Calculations on a two-dimensional crystal of rhombohedral GeSb<sub>2</sub>SeTe<sub>3</sub> (space group R3m, No. 160) (1 layer) with LDA yield a formation energy of -0.08 eV per atom.
Calculations on rhombohedral ScIn<sub>3</sub>O<sub>6</sub> (scandium indium oxide) (space group R3, No. 146) with MS2 (remark: doubtful: it includes the strain energy of another functional's geometry) yield a formation energy of -2.13 eV per atom.
Calculations on orthorhombic ordered Zr<sub>0.5</sub>Ti<sub>0.5</sub>N (space group Pmmn, No. 59) with MACE-MPA-0 (machine-learned potential) yield a formation energy of -1.71 eV per atom.
With r2SCAN, we obtain for TiMo3S8 (space group P-6m2) (remark: doubtful: it includes the strain energy of another functional's geometry) a formation energy of -1.08 eV per atom.
With MACE-MPA-0 (machine-learned potential), we obtain for In2Ga3AlAs3P3 (space group Cm) a formation energy of -0.35 eV per atom.
With PBE, we obtain for ilmenite-type ZnSnO<sub>3</sub> a formation energy of -1.50 eV per atom.
Calculations on YVO4 (space group I41/amd) with revPBE (remark: doubtful: it includes the strain energy of another functional's geometry) yield a formation energy of -2.92 eV per atom.
With MACE-MPA-0+D3(BJ) (machine-learned potential), we obtain for orthorhombic ZrNBr (space group Pmmn, No. 59) a formation energy of -1.79 eV per atom.
With PET-OMAD-S+D3(BJ) (machine-learned potential), we obtain for rhombohedral BiSbSeTe<sub>2</sub> (space group R3m, No. 160) a formation energy of -0.24 eV per atom.
Calculations on a two-dimensional crystal of monoclinic TaWS<sub>4</sub> (tantalum tungsten sulfide) (space group Cm, No. 8) (1 layer) with PBE+D3(BJ) yield a formation energy of -0.94 eV per atom.
With r2SCAN+rVV10, we obtain for 3R-MoSe<sub>2</sub> (remark: doubtful: it includes the strain energy of another functional's geometry) a formation energy of -0.74 eV per atom. Experiment gives MoSe2 (P63/mmc) a formation enthalpy of -234.2 kJ/mol (powder, 298.15 K, fluorine-combustion calorimetry).
Calculations on monoclinic ordered Al<sub>0.8</sub>In<sub>0.2</sub>As<sub>0.6</sub>Sb<sub>0.4</sub> (space group Cm, No. 8) with PBEsol yield a formation energy of -0.25 eV per atom.
With PBEsol, we obtain for orthorhombic MnFeP<sub>2</sub> (manganese iron phosphide) (space group Pmn2<sub>1</sub>, No. 31) a formation energy of -0.76 eV per atom.
With r2SCAN, we obtain for trigonal ordered In<sub>0.5</sub>Ga<sub>0.5</sub>Se<sub>0.5</sub>Te<sub>0.5</sub> (space group P3m1, No. 156) (remark: doubtful: it includes the strain energy of another functional's geometry) a formation energy of -0.52 eV per atom.
Calculations on tetragonal Au-In compound AuIn (space group P4/mmm, No. 123) with PBEsol yield a formation energy of -0.15 eV per atom. In the lab, AuIn (phase not stated) shows a formation enthalpy of -10.8 kcal/mol, or -0.234 eV/atom (298.15 K).
Calculations on a sheet of Mg2SnBr6 (space group C2/m) (1 layer) with PBE+D3 (remark: doubtful: it includes the strain energy of another functional's geometry) yield a formation energy of -1.41 eV per atom.
Calculations on a two-dimensional crystal of monoclinic PtP<sub>2</sub>SnSe<sub>6</sub> (space group C2, No. 5) (1 layer) with rev-vdW-DF2 yield a formation energy of -0.08 eV per atom.
With r2SCAN, we obtain for rhombohedral ordered Mg<sub>0.5</sub>Zn<sub>0.5</sub>GeO<sub>3</sub> (space group R3, No. 146) (remark: doubtful: it includes the strain energy of another functional's geometry) a formation energy of -2.09 eV per atom.
With SCAN, we obtain for HfSnC2 (space group Cm) (remark: doubtful: it includes the strain energy of another functional's geometry) a formation energy of 0.17 eV per atom.
Calculations on trigonal Al<sub>5</sub>GaN<sub>6</sub> (aluminum gallium nitride) (space group P31m, No. 157) with LDA (remark: doubtful: it includes the strain energy of another functional's geometry) yield a formation energy of -1.76 eV per atom.
With LDA, we obtain for Ag2AlGaSe4 (space group I-4) (remark: doubtful: it includes the strain energy of another functional's geometry) a formation energy of -0.48 eV per atom.
Calculations on orthorhombic Mo-Re compound Mo<sub>2</sub>Re (space group Fmmm, No. 69) with PBEsol yield a formation energy of 0.07 eV per atom.
With PBEsol, we obtain for orthorhombic ordered Ga<sub>0.2</sub>Al<sub>0.8</sub>P (space group Imm2, No. 44) a formation energy of -0.54 eV per atom.
With PBEsol, we obtain for trigonal ordered SnSTe<sub>0.75</sub>Se<sub>0.25</sub> (space group P3m1, No. 156) (remark: doubtful: it includes the strain energy of another functional's geometry) a formation energy of -0.24 eV per atom.
With PBE+D3, we obtain for monoclinic ordered Mg<sub>0.5</sub>Zn<sub>0.5</sub>Br<sub>2</sub> (space group P2/m, No. 10) (remark: doubtful: it includes the strain energy of another functional's geometry) a formation energy of -1.34 eV per atom.
Calculations on cubic SnP with SevenNet-0 (machine-learned potential) yield a formation energy of -0.05 eV per atom.
With PBEsol, we obtain for monoclinic Mn<sub>3</sub>As<sub>2</sub> (manganese arsenide) (space group C2/m, No. 12) a formation energy of -0.17 eV per atom.
With PBE+D3(BJ), we obtain for monoclinic Sn<sub>2</sub>PtSSe<sub>5</sub> (space group Cm, No. 8) a formation energy of -0.41 eV per atom.
Calculations on tetragonal Hf<sub>3</sub>TiCN<sub>3</sub> (space group P4mm, No. 99) with PET-OMAD-S (machine-learned potential) yield a formation energy of -1.72 eV per atom.
Calculations on B20 NiSi (space group P213) with PBE yield a formation energy of -0.39 eV per atom. Experiment gives NiSi (Pnma) a formation enthalpy of -20.6 kcal/mol (298 K).
With PBEsol, we obtain for TiWRuCu (space group P4mm) a formation energy of 0.04 eV per atom.
With MACE-MPA-0 (machine-learned potential), we obtain for orthorhombic TiVSi<sub>4</sub> (titanium vanadium silicide) (space group Amm2, No. 38) a formation energy of -0.44 eV per atom.